Simulation summary

1. GeBiSbS4 (No. 160): r²SCAN+rVV10 calculated minimum direct band gap 0.688 eV
2. Al5GaN6 (No. 157), +1% isotropic strain within the (11-20) plane: HSE06@PBE calculated minimum direct band gap 4.843 eV
3. ordered WSe0.75Te1.25 (No. 156), +0.8% isotropic strain within the (0001) plane: HSE06@PBE calculated minimum direct band gap 1.340 eV
4. WMo3S8 (Pmm2), +2% biaxial strain in the (010) plane, other dimensions held: PBE+D3(BJ) calculated minimum direct band gap 1.280 eV
5. Ga3In9Se6TeS5 (No. 157), -2% isotropic strain within the (0001) plane: PBE0@PBE calculated minimum direct band gap 2.365 eV
6. CrO3 (No. 40), -3.6% biaxial (001) strain at constant perpendicular cell length: PBE+D3(BJ) calculated minimum direct band gap 1.840 eV; vs measured: unstrained CrO3 (Ama2): optical gap = 2.0 eV (crystalline)
7. AlSc2N3 (No. 12): GGA-PBE calculated minimum direct band gap 0.513 eV
8. ordered Ga0.5Al0.5N (No. 156), +2% isotropic strain within the (0001) plane: GGA-PBE calculated minimum direct band gap 2.449 eV
9. SnHf2S3Se3, sheet, +1.5% in-plane biaxial strain: HSE06@PBE calculated minimum direct band gap 1.645 eV
10. ordered Ge0.5Si0.5O2 (No. 31): HSE06@PBE calculated minimum direct band gap 4.853 eV
11. ordered ZnSe0.5Te0.5 (No. 156), uniaxial strain ∥ [0001]: +2%: GGA-PBEsol calculated minimum direct band gap 0.266 eV; vs measured: unstrained ZnSe0.5Te0.5 (alloy, F-43m): band gap = 2.3 eV
12. alpha-quartz SiO2: RPBE calculated minimum direct band gap 6.291 eV; vs measured: SiO2 (P42/mnm): optical gap = 8.75 eV (single crystal, 290 K, optical absorption threshold)
13. rutile SnO2, +2.4% biaxial (110) strain at constant perpendicular cell length: HSEsol calculated minimum direct band gap 2.075 eV; vs measured: unstrained SnO2 (P42/mnm): band gap = 3.5 eV (approximate)
14. 4H-SiC: GW (G0W0 from PBE) calculated minimum direct band gap 4.332 eV; vs measured: SiC (3C, F-43m): smallest direct gap = 6.0 eV (298 K)
15. AlGa2P3 (No. 119): GW (G0W0 from PBEsol) calculated minimum direct band gap 2.424 eV
16. AlGaMgO4 (No. 74), +1.5% isotropic strain within the (001) plane: HSE06@PBE calculated minimum direct band gap 5.518 eV